DFT results

HSE06 gives zirconium selenide (Zr2Se) (P4/nmm) a max abs(m) in Zr atomic spheres of 0.32 μB.
HSE06 gives magnesium cobalt oxide (MgCoO3) (P-1) a max abs(m) in Co atomic spheres of 0.94 μB.
HSE06 gives Na4NiO6Te (P-1) a max abs(m) in Ni atomic spheres of 1.71 μB.
HSE06 predicts that cesium mercury fluoride (Cs2HgF6) (P63mc) has a max abs(m) in Hg atomic spheres of 0.59 μB and a max abs(m) in F atomic spheres of 0.26 μB.
HSE06 gives cesium thallium cobalt chloride (CsTlCoCl6) (C2) a max abs(m) in Co atomic spheres of 2.69 μB.
HSE06 gives nickel platinum oxide (NiPt12O16) (P-1) a max abs(m) in Ni atomic spheres of 1.71 μB and a max abs(m) in Pt atomic spheres of 0.12 μB.
HSE06 predicts that Ag(AsF6)2 (P-1) has a max abs(m) in Ag atomic spheres of 0.67 μB.
HSE06 gives lithium barium indium antimonide (Li4Ba2InSb3) (P-4m2) a max abs(m) in In atomic spheres of 0.13 μB.
HSE06 predicts that Cu2O5S (Pnnm) has a max abs(m) in Cu atomic spheres of 0.69 μB. In experiments on Cu2O5S (monoclinic dolerophanite, C2/m), the ordered moment is 0.86 μB (for Cu, 1.5 K, neutron powder diffraction).
HSE06 gives chromium titanium oxide (Cr2Ti5O13) (P-1) a max abs(m) in Cr atomic spheres of 2.40 μB.
HSE06 gives lithium manganese aluminum fluoride (LiMnAlF6) (P-31c) a max abs(m) in Mn atomic spheres of 4.33 μB.
HSE06 predicts that C8H20Cl4CuN2O4 (P21/c) has a max abs(m) in Cu atomic spheres of 0.65 μB.
HSE06 gives F12MnP2 (P-1) a max abs(m) in Mn atomic spheres of 4.32 μB.
HSE06 gives lanthanum magnesium rhenium oxide (La5MgRe3O16) (P-1) a max abs(m) in Re atomic spheres of 0.88 μB.
HSE06 gives rubidium sodium ytterbium bromide (Rb2NaYbBr6) (Fm-3m) a max abs(m) in Yb atomic spheres of 0.98 μB.
HSE06 predicts that silver titanium fluoride (Ag6TiF12) (R-3) has a max abs(m) in Ag atomic spheres of 0.22 μB.
HSE06 predicts that Ba2IrO6 (P63mc) has a max abs(m) in Ir atomic spheres of 0.40 μB.
HSE06 predicts that Cu2MnTeO6 (R3) has a max abs(m) in Mn atomic spheres of 4.17 μB, a max abs(m) in Cu atomic spheres of 0.80 μB and a max abs(m) in O atomic spheres of 0.11 μB.
HSE06 gives barium cobalt osmium oxide (BaCoOsO6) (P312) a max abs(m) in Os atomic spheres of 0.45 μB.
HSE06 predicts that cesium lithium strontium fluoride (Cs2Li2SrF7) (C2/m) has a max abs(m) in F atomic spheres of 0.44 μB.
HSE06 predicts that CrMgO6Si2 (Pbca) has a max abs(m) in Cr atomic spheres of 3.15 μB.
HSE06 gives CoGeTeO6 (P-31c) a max abs(m) in Co atomic spheres of 2.69 μB.
HSE06 predicts that FNPa (R-3m) has a max abs(m) in Pa atomic spheres of 0.66 μB.
HSE06 predicts that CeFe2GeO6 (C2/m) has a max abs(m) in Fe atomic spheres of 3.30 μB.
HSE06 gives calcium vanadium oxide (CaV4O8) (C2/m) a max abs(m) in V atomic spheres of 1.50 μB.
HSE06 predicts that strontium iron rhodium oxide (Sr3FeRhO7) (I4mm) has a max abs(m) in Fe atomic spheres of 3.64 μB, a max abs(m) in Rh atomic spheres of 0.71 μB and a max abs(m) in O atomic spheres of 0.22 μB.
HSE06 gives rubidium bismuth cobalt fluoride (Rb2BiCo3F12) (C2/m) a max abs(m) in Co atomic spheres of 3.18 μB.
HSE06 predicts that sodium bismuth fluoride (Na6BiF12) (P-1) has a max abs(m) in F atomic spheres of 0.48 μB.
HSE06 gives F6Hg3MoTe2 (C2/m) a max abs(m) in Mo atomic spheres of 1.09 μB.
HSE06 predicts that BaO8P2V (P-1) has a max abs(m) in V atomic spheres of 0.79 μB.
HSE06 predicts that LiBaF4 (P-1) has a max abs(m) in F atomic spheres of 0.47 μB.
HSE06 gives Cl4Cs2I2V (Immm) a max abs(m) in V atomic spheres of 0.99 μB.